With DFT-r2SCAN, we obtain for tetragonal BaCuF4 (#140) a volume of 16.4 Å³ per atom. As measured, BaCuF4 (Cmc21) has a volume of 14.46 Å³/atom (diffraction).